Pt [Fm-3m] | LAK | elastic constant C33: 285 GPa | elastic constant C44: 82.8 GPa | elastic constant C66: 82.8 GPa; vs expt.: C44 = 73.4 GPa (single crystal, 300 K, inelastic X-ray scattering)
cubic Laves phase ZrMo2 | B3LYP | elastic constant C33: 252 GPa | elastic constant C44: 64.6 GPa | elastic constant C66: 64.6 GPa
matlockite-type barium fluorochloride [P4/nmm] | revPBE | elastic constant C33: 48.0 GPa | elastic constant C44: 15.7 GPa | elastic constant C66: 16.7 GPa; vs expt.: C33 = 65.6 GPa (sound velocities), C44 = 20.4 GPa (sound velocities), C66 = 23.8 GPa (sound velocities)
wolframite-type MgWO4 [P2/c] | vdW-DF-cx | elastic constant C33: 277 GPa | elastic constant C44: 75.4 GPa | elastic constant C66: 46.0 GPa
NASICON-type RbTi2(PO4)3 | HSE06+D3 | elastic constant C33: 253 GPa | elastic constant C44: 91.2 GPa | elastic constant C66: 54.1 GPa
alpha-LiAlSi2O6 | PBEsol | elastic constant C33: 264 GPa | elastic constant C44: 94.1 GPa | elastic constant C66: 79.8 GPa
orthorhombic rubidium tetrachlorocuprate [Cmce] | HSEsol | elastic constant C33: 28.4 GPa | elastic constant C44: 14.5 GPa | elastic constant C66: 5.7 GPa
hexagonal rhenium diboride | revPBE+D3 | elastic constant C33: 1080 GPa | elastic constant C44: 286 GPa | elastic constant C66: 256 GPa; vs expt.: C33 = 1023 GPa (hexagonal ReB2 type, 295 K, resonant ultrasound spectroscopy), C44 = 269 GPa (hexagonal ReB2 type, 295 K, resonant ultrasound spectroscopy), C66 = 241 GPa (hexagonal ReB2 type, 295 K, resonant ultrasound spectroscopy)
chalcopyrite cadmium germanium arsenide [I-42d] | PBE+D3 | elastic constant C33: 75.7 GPa | elastic constant C44: 38.0 GPa | elastic constant C66: 36.1 GPa; vs expt.: C33 = 86.6 GPa (single crystal), C44 = 42.1 GPa (tetragonal, single crystal, 298 K), C66 = 42.3 GPa (single crystal)
scheelite-type lead tungstate [I4_1/a] | B3LYP | elastic constant C33: 88.7 GPa | elastic constant C44: 22.5 GPa | elastic constant C66: 32.5 GPa
eulytite (bismuth orthosilicate) | r²SCAN0 | elastic constant C33: 146 GPa | elastic constant C44: 57.0 GPa | elastic constant C66: 57.0 GPa
trigonal Ni31Si12 [P321] | revPBE | elastic constant C33: 279 GPa | elastic constant C44: 58.1 GPa | elastic constant C66: 66.0 GPa
BiMn2O5 [Pbam] | PBE+U | elastic constant C33: 242 GPa | elastic constant C44: 67.1 GPa | elastic constant C66: 60.7 GPa
rock-salt YbS [Fm-3m] | LAK | elastic constant C33: 169 GPa | elastic constant C44: 41.8 GPa | elastic constant C66: 41.8 GPa
rocksalt tantalum carbide | r²SCAN+D4 | elastic constant C33: 764 GPa | elastic constant C44: 193 GPa | elastic constant C66: 193 GPa; vs expt.: C44 = 190 GPa (B1, single crystal, neutron data)
MAX-phase V2GeC | rev-vdW-DF2 | elastic constant C33: 286 GPa | elastic constant C44: 152 GPa | elastic constant C66: 84.3 GPa
Bi12SiO20 [I23] | HSE06 | elastic constant C33: 118 GPa | elastic constant C44: 16.2 GPa | elastic constant C66: 16.2 GPa; vs expt.: C44 = 25 GPa (cubic, single crystal)
cubic LaRu4P12 [Im-3] | r²SCAN+D4 | elastic constant C33: 323 GPa | elastic constant C44: 114 GPa | elastic constant C66: 114 GPa
C16 Zr2Ni [I4/mcm] | BEEF-vdW | elastic constant C33: 156 GPa | elastic constant C44: 22.7 GPa | elastic constant C66: 7.7 GPa; vs expt.: C33 = 147 GPa (CuAl2 (C16) type), C44 = 23.99 GPa (single crystal, 293 K), C66 = 9.66 GPa (single crystal, 293 K)
Ti3GeC2 [P63/mmc] | OFR2 | elastic constant C33: 346 GPa | elastic constant C44: 136 GPa | elastic constant C66: 137 GPa
rutile nickel fluoride [P4_2/mnm] | r²SCAN+U | elastic constant C33: 222 GPa | elastic constant C44: 45.1 GPa | elastic constant C66: 104 GPa; vs expt.: C33 = 220.8 GPa (300 K, ultrasonic pulse superposition), C44 = 46.5 GPa (300 K, ultrasonic pulse superposition), C66 = 99.4 GPa (300 K, ultrasonic pulse superposition)
Na3Li(SO4)2·6H2O [R3c] | revPBE+D3 | elastic constant C33: 55.1 GPa | elastic constant C44: 14.5 GPa | elastic constant C66: 16.4 GPa
perovskite KMgF3 [Pm-3m] | HSE06 | elastic constant C33: 135 GPa | elastic constant C44: 48.2 GPa | elastic constant C66: 48.2 GPa; vs expt.: C44 = 49.83 GPa
monoclinic copper germanium sulfide | rev-vdW-DF2 | elastic constant C33: 130 GPa | elastic constant C44: 26.8 GPa | elastic constant C66: 37.7 GPa
antifluorite magnesium germanide [Fm-3m] | LAK | elastic constant C33: 122 GPa | elastic constant C44: 50.9 GPa | elastic constant C66: 50.9 GPa; vs expt.: C44 = 47 GPa (single crystal, 298 K, adiabatic)
rocksalt europium sulfide [Fm-3m] | r²SCAN+rVV10 | elastic constant C33: 152 GPa | elastic constant C44: 29.9 GPa | elastic constant C66: 29.9 GPa; vs expt.: C44 = 27 GPa (ultrasonic velocity)
LiI [Fm-3m] | LDA | elastic constant C33: 48.7 GPa | elastic constant C44: 16.9 GPa | elastic constant C66: 16.9 GPa; vs expt.: C44 = 13.5 GPa (single crystal, 298 K)
hcp scandium [P6_3/mmc] | optB88-vdW | elastic constant C33: 104 GPa | elastic constant C44: 30.9 GPa | elastic constant C66: 32.6 GPa; vs expt.: C33 = 107 GPa (295 K, measured values compiled by Hearmon), C44 = 27.7 GPa (295 K, measured values compiled by Hearmon), C66 = 26.8 GPa (hcp, single crystal, 298 K)
orthorhombic perovskite samarium scandate | B3LYP | elastic constant C33: 294 GPa | elastic constant C44: 86.5 GPa | elastic constant C66: 106 GPa
karrooite (magnesium dititanate) | r²SCAN0 | elastic constant C33: 293 GPa | elastic constant C44: 90.0 GPa | elastic constant C66: 59.8 GPa
L12 LiAl3 | AM05 | elastic constant C33: 139 GPa | elastic constant C44: 44.6 GPa | elastic constant C66: 44.6 GPa
cubic perovskite thallium manganese chloride | optB86b-vdW | elastic constant C33: 66.9 GPa | elastic constant C44: 17.9 GPa | elastic constant C66: 17.9 GPa